DFT results

Calculations on Mn2GeSn in P4/mmm (on the lattice of Mn2GeAl) with PBEsol+DMFT yield a calculated band gap of 0.00 eV.
With HSE06, we obtain for CaSc2FeO6 in R-3 a calculated band gap of 3.01 eV.
Calculations on monoclinic Sn$_{2}$MgO$_{3}$ in C2/m (-3% biaxial strain in the (001) plane) with r2SCAN+D3(BJ) yield a calculated band gap of 1.67 eV.
Calculations on monoclinic C$_{5}$H$_{10}$N$_{2}$Te$_{2}$ in C2/c (at 6 GPa) with TPSSh yield a calculated band gap of 1.60 eV.
With B3LYP, we obtain for chalcopyrite cadmium germanium arsenide (remark: doubtful: the run may have ended in a false, metastable or unconverged electronic or spin state) a calculated band gap of 0.17 eV. When it is measured, the band gap is 0.53 eV (0 K).
With PBEsol, we obtain for tetragonal Cu$_{7}$Ir in P4/mmm (+1.8% shear strain between [100] and [001]) a calculated band gap of 0.00 eV.
Calculations on orthorhombic NiIrZr$_{2}$ in Amm2 with PBEsol+DMFT yield a calculated band gap of 0.00 eV.
Calculations on monoclinic C$_{4}$H$_{9}$PO$_{4}$S in Pc (+3% uniaxial strain along [001]) with r2SCAN0 yield a calculated band gap of 6.39 eV.
Calculations on trigonal Zr$_{2}$TiSe$_{3}$Te$_{3}$ in P3m1 with HSE06 yield a calculated band gap of 0.00 eV.
With EV93, we obtain for MoF5 in C2/m (remark: doubtful: so small a gap may close between the k-points) a calculated band gap of 0.08 eV.
With r2SCAN, we obtain for cubic Pt$_{7}$Ge in Fm$\bar{3}$m a calculated band gap of 0.00 eV.
With HSE06, we obtain for monoclinic molybdenum diselenide (MoSe$_{2}$) in C2/m (at 2 GPa) a calculated band gap of 0.00 eV. As measured, MoSe2 (layer-type, P63/mmc) at ambient pressure has a band gap of 1.1 eV.
Calculations on trigonal Ni$_{3}$Co$_{4}$Fe$_{3}$ in P3m1 with PBEsol (remark: doubtful) yield a calculated band gap of 0.00 eV.
With GAM, we obtain for monoclinic Au$_{4}$Pd$_{3}$Hf$_{2}$ in C2/m a calculated band gap of 0.00 eV.
With HSE06, we obtain for tetragonal InRhTa$_{4}$ in I422 a calculated band gap of 0.00 eV.
With LDA, we obtain for rhombohedral OsSrF$_{6}$ in R$\bar{3}$m (on the lattice of BaOsF6) a calculated band gap of 0.00 eV.
Calculations on monoclinic H$_{3}$PSe$_{4}$ in Cm with HSE06+D3 yield a calculated band gap of 2.98 eV.
With HSE06+D3(BJ), we obtain for 4Hc-tantalum diselenide in P6$_{3}$mc a calculated band gap of 0.00 eV. In experiments on TaSe2 (P63/mmc), the band gap is 0 eV (a metal, no gap).
With r2SCAN, we obtain for tetragonal SnAgAu$_{2}$ in P4/mmm a calculated band gap of 0.00 eV.
With HSE03, we obtain for hexagonal TaTi$_{2}$C in P6$_{3}$/mmc (at 5 GPa) a calculated band gap of 0.00 eV.
Calculations on hexagonal vanadium monoxide (VO) in P$\bar{6}$2m (on the lattice of TiO) with r2SCAN+SOC (remark: doubtful) yield a calculated band gap of 0.00 eV.
With PBEsol, we obtain for orthorhombic Co$_{3}$Fe$_{3}$Mn in Fmm2 (-1.2% uniaxial strain along [010]) a calculated band gap of 0.00 eV.
With HSE12, we obtain for monoclinic Ga$_{3}$Al$_{2}$N$_{3}$As$_{2}$ in C2 a calculated band gap of 2.27 eV.
With r2SCAN+rVV10, we obtain for CTe2 in P42/mnm a calculated band gap of 0.78 eV.
Calculations on TiF3 in Pm-3m with PBEsol+DMFT yield a calculated band gap of 1.98 eV.
With r2SCAN+SOC, we obtain for trigonal Ni$_{2}$Mo$_{3}$Nb$_{4}$ in P$\bar{3}$m1 (-2.25% uniaxial strain along [1-100]) a calculated band gap of 0.00 eV.
With PBEsol, we obtain for monoclinic Zn$_{3}$NaKO$_{4}$ in Cm a calculated band gap of 1.13 eV.
With MS-PBEl, we obtain for monoclinic ordered BaTe$_{0.5}$Se$_{0.5}$S in Pm a calculated band gap of 0.54 eV.
Calculations on Ti4AuAsO2 in P-6m2 with LDA yield a calculated band gap of 0.00 eV.
Calculations on orthorhombic SnAuScS$_{3}$ in Cmcm with r2SCAN yield a calculated band gap of 0.67 eV.
Calculations on Al2B3P4As in R3m (-3% biaxial strain in the (0001) plane) with r2SCAN (remark: doubtful: the gap is so narrow that the bands may be crossed or inverted) yield a calculated band gap of 0.02 eV.
With vdW-DF2, we obtain for rhombohedral ordered In$_{0.75}$Ga$_{0.25}$Se$_{0.75}$S$_{0.25}$ in R3m (+2.4% shear strain between [11-20] and [0001]) a calculated band gap of 0.34 eV.